crystal  symmetry  system  functional  V/N [A^3/atom]  measured
KLi4NBr2  R-3m  -  r2SCAN  18  -
LiCu2VS3Se  Cm, monoclinic  -  AM05  22  -
TiVRhGa  F-43m, cubic  -  r2SCAN  14  -
AlNbO4  P21212  -  PBEsol  10  -
Nb5Pt  Cmmm, orthorhombic  -  PBEsol  17  -
YZrAu2Ge2  P3m1, trigonal  -  PBEsol  19  -
HfTi2S6  P-31m, trigonal  under biaxial strain of -1.5% in the (0001) plane  r2SCAN+D3(BJ)  20  -
MnSnTaS6  P3m1  -  rVV10  21  -
Ru4NiPdAl4  Amm2, orthorhombic  -  r2SCAN  13  -
Sc2SbSe  P4/mmm, tetragonal  -  PET-OMAD-S (machine-learned potential)  22  -
HfVSn  I4/mmm, tetragonal  -  r2SCAN+D3(BJ)-ATM+SOC  19  -
TiTaCu2  P2/m, monoclinic  -  PBEsol  14  -
HgZn3S3Te  R3m, rhombohedral  uniaxial [1-100] strain of +0.8%  r2SCANh+SOC  23  -
NbVN2  Pmm2, orthorhombic  m/n superlattice, m = 2, n = 2  HSE06  10  -
Al4Ga2Sb5As  R3, rhombohedral  -  HSE06  28  -
8H-silicon carbide  -  uniaxial [1-100] strain of -1.5%  PET-OMAD-S (machine-learned potential)  10  unstrained SiC (8-layer polytype, P63mc): volume 10.34 Å³/atom (diffraction)
LiSeS7  Cm  -  HSE06+D3(BJ)  20  -
LaCl2Br  R-3m, rhombohedral  -  rVV10  28  -
Rb3InI4  Cmmm  -  PBEsol  46  -
Ga4P2AsSb  P3m1, trigonal  uniaxial [1-100] strain of +2%  r2SCAN  23  -
breithauptite (NiSb)  P63/mmc  -  HSE06  17  volume 17.22 Å³/atom (diffraction)
Li2CdSiTe4  I-42m, tetragonal  -  r2SCANh  30  -
TiSiC2  P3m1, trigonal  -  LDA  11  -
tetragonal PdO  P42/mmc  -  MACE-MPA-0 (machine-learned potential)  13  volume 12.23 Å³/atom (diffraction)
BaPdBiO6  P312, trigonal  -  r2SCAN  16  -
Co2Sn3Pb  Fmm2, orthorhombic  -  PBEsol  18  -
In3P2As  P-3m1, trigonal  -  optB88-vdW  22  -
Li2MgPbSe4  I-4, tetragonal  -  HSE06  26  -
In2AlGaAs2Sb2  Pm  -  r2SCAN  29  -
RbAgSi2  P4/mmm, tetragonal  -  AM05  47  -
K2IClF2  I4mm, tetragonal  -  LDA  22  -
Ti2Ru3Al  P4/mmm, tetragonal  under biaxial strain of +3.6% in the (001) plane  PBEsol  15  -